Benchmark for Pr3Si2S8I (C2/c)

Volume: calculated: r²SCAN 24.54 Å³/atom; r2SCAN+rVV10 24.09 Å³/atom | experiment: 23.64 Å³/atom (diffraction)
Density: calculated: r2SCAN+rVV10 4.24 g/cm³; r²SCAN 4.17 g/cm³ | experiment: 4.326 g/cm³ (monoclinic, single crystal, calculated from X-ray cell)